Hf2TiVN4 (Cmmm)
functional: DFT-LDA
density of states within about 0.4 eV of the Fermi energy: 0.503 states/eV per atom
spin polarization near the Fermi level: 2.42 %
largest on-site spin moment: 0.515 μB

Fe3Co2Ni (P-3m1), Li replacing Ni, 1 in 6
functional: GGA-PBE
density of states within about 0.4 eV of the Fermi energy: 0.956 states/eV per atom
spin polarization near the Fermi level: -68.64 %
total magnetization of the cell: 73.59 μB
largest on-site spin moment: 2.762 μB

ordered In0.5Al0.25Ga0.25Sb0.75As0.25 (P1), Si replacing In (next to 1 As and 3 Sb), 1 in 8
functional: MACE-MPA-0 (machine-learned potential)
substitutional energy: 0.88 eV

zinc-blende MgSe(110) surface, 8.4 Å film
functional: GGA-PBEsol
ionization potential (IP): 6.32 eV

ordered Ge1.5SnSi0.5N4 (R-3m)
functional: GGA-PBE
reciprocal of the direction-averaged inverse hole effective mass: 0.920 m0
shear modulus (VRH average): 125.4 GPa
Hill-averaged Young's modulus: 311.6 GPa
C11: 416.7 GPa
C12: 118.1 GPa
C13: 74.33 GPa

wurtzite GaAs (P6_3mc)
functional: PBE+D4
calculated min. direct gap: 0.358 eV
expt.: GaAs (cubic, F-43m): band gap = 1.35 eV

RhTe2 (Pnnm)
functional: PET-OMAD-S (machine-learned potential)
heat of formation: -0.39 eV/atom

GeBiSbTe4 (R3m), 2D sheet, 1 layer
functional: HSEsol
calculated band gap: 1.19 eV
expt.: bulk GeBiSbTe4 (trigonal, R-3m): band gap = 0.2 eV

NbN(110) surface (I4_1md), 6.2 Å film
functional: GGA-PBEsol
electron affinity (EA): 2.89 eV

L12 PtAu3, neutral Au antisite on the Pt site, 32-atom cell, Pt-rich
functional: GGA-PBEsol
remark: doubtful
E_form: -0.40 eV

ordered InAl0.5Ga0.5O3 (Cm)
functional: DFT-LDA
heat of formation: -2.16 eV/atom

Al4HfZrC5 (R3m), neutral C vacancy (site 4 of 5), 33-atom cell
functional: GGA-PBE
mean outward relaxation of the nearest neighbours around the defect: 0.096 Å
maximum host-atom displacement Δr_max: 0.457 Å

InGaNAs (R3m)
functional: GGA-PBE
heat of formation: 0.21 eV/atom

AlB2-type HfB2(11-20) surface, 6.3 Å film
functional: DFT-LDA
remark: doubtful: it includes the strain energy of another functional's geometry
specific surface energy: 4.15 J m⁻²

YLuSe2F2 (R-3m), neutral F vacancy, 24-atom cell
functional: GGA-PBE
mean outward relaxation of the nearest neighbours around the defect: -0.261 Å
maximum host-atom displacement Δr_max: 0.639 Å

rock-salt InTe, Br replacing Te, 1 in 16
functional: RPBE
density of states within about 0.4 eV of the Fermi energy: 0.470 states/eV per atom

cubic spinel ZnIn2O4, neutral In vacancy, 28-atom cell
functional: GGA-PBEsol
remark: doubtful
total magnetization of the cell: 3 μB
largest on-site spin moment: 0.363 μB

WGeSi(110) surface (I4mm), 11.5 Å film
functional: GGA-PBE
density of states within about 0.2 eV of the Fermi energy: 0.613 states/eV per atom

fluorite-type CoSi2(110) surface (Fm-3m), 15.0 Å film
functional: GGA-PBE
remark: doubtful: it includes the strain energy of another functional's geometry
specific surface energy: 1.69 J m⁻²

β-NaFeO2-type ZnGeN2
functional: GGA-PBE
lattice constant a: 5.518 Å
unit cell dimension b: 6.499 Å
c-axis lattice parameter: 5.254 Å
theoretical density: 5.853 g/cm³
mean distance to the closest neighbouring atom: 1.924 Å
minimum nearest-neighbour distance: 1.881 Å
expt.: a = 5.467, b = 6.446, c = 5.191 Å (powder XRD, on the paper's own axes)

C15 CsBi2, Sn replacing Bi, 1 in 16
functional: GGA-PBE
lattice constant a: 9.818 Å
mean distance between the dopant and its 6 nearest neighbours: 3.434 Å
relative variation of the volume per atom: -0.105 %

ZrPtS2Te2 (Pm), Se substituting for Te (next to 2 Pt and 1 Zr), 1 in 8
functional: r2SCAN+rVV10
density of states within about 0.4 eV of the Fermi energy: 0.192 states/eV per atom

NbWSi4(100) surface (C2/m), 12.0 Å film
functional: r²SCAN
calculated band gap: 0.00 eV

MoS2, neutral S vacancy in a sheet, under +1.2% of biaxial strain in its plane, 36-atom cell, S-rich
functional: DFT-LDA
remark: doubtful: it includes the strain energy of another functional's geometry
E_form: 3.32 eV

HfSnO4 (Cmmm), Bi replacing Sn, under +3% of biaxial strain in the (001) plane ({001} on the underlying tetragonal axes), 1 in 4
functional: r2SCANh
remark: doubtful
total magnetization of the cell: 0.000 μB
largest on-site spin moment: 0.000 μB

ZrTiCoSi2 (I-4m2)
functional: revPBE
density of states within about 0.2 eV of the Fermi energy: 0.869 states/eV per atom
spin polarization near the Fermi level: 39.68 %
largest on-site spin moment: 0.709 μB

GeSb2STe3 (R3m)
functional: rev-vdW-DF2
lattice constant a: 4.194 Å
c-axis lattice parameter: 39.98 Å
theoretical density: 5.979 g/cm³
mean distance to the closest neighbouring atom: 2.899 Å
mean layer spacing: 13.33 Å

InAlCO(11-20) surface (P3m1), 3.4 Å film
functional: GGA-PBE
calculated min. direct gap: 1.119 eV

ScGaBiAlO6 (R3)
functional: GGA-PBE
polycrystalline transverse sound velocity: 3.277 km/s
θD from the mean sound velocity: 485.6 K

ordered Mg0.5Zn0.5S0.5Se0.5(11-20) surface (R3m), 4.0 Å film
functional: PET-OMAD-S+D3(BJ) (machine-learned potential)
specific surface energy: 0.59 J m⁻²

Si5C(100) surface (I-4m2), 3.6 Å film, hydrogen-capped
functional: r²SCAN
calculated min. direct gap: 1.147 eV

tetragonal WSi2, Ga replacing Si, under -0.5% of biaxial strain in the (001) plane, 25% Ga
functional: AM05
density of states within about 0.4 eV of the Fermi energy: 0.283 states/eV per atom